First-principles data

Compound  Symmetry  Case  Theory  Calculated lowest direct band-gap energy E_dir [eV]  lab value
trigonal HfN2O6F2  P-3m1  -  LDA  2.955  -
SrSiN2  I-42d  on the lattice of SrGeN2  HSE06  4.315  unstrained SrSiN2 (P21/c): optical gap = 4.2 eV (roughly, at an unstated temperature)
tetragonal ordered LiCl0.5I0.5  I-42d  -3% (001) biaxial strain  evGW0@PBEsol  6.914  -
tetragonal MgWO4 (magnesium tungstate)  I4_1/a  -  LDA  3.036  MgWO4 (wolframite, P2/c): band gap = 4.06 eV (direct, optical absorption)
tetragonal CdGa2O4 (cadmium gallate)  P-42m  -1.2% (001) biaxial strain  r2SCAN0  4.185  unstrained CdGa2O4 (Fd-3m): band gap = 3.5 eV (powder, diffuse reflectance)
B8 magnesium telluride  -  -  RS-DDH  2.724  MgTe (F-43m): band gap = 3.5 eV (quoted in the Experimental column of Table 1)
tetragonal KAgSO4  I-4  -  PBEsol+D3(BJ)  3.192  -
rhombohedral In2O3 (indium oxide)  R-3  shear strain of +1.5% between the [11-20] and [1-100] directions  evGW0@PBEsol  2.487  unstrained In2O3 (cubic, Ia-3): band gap = 2.8 eV (direct)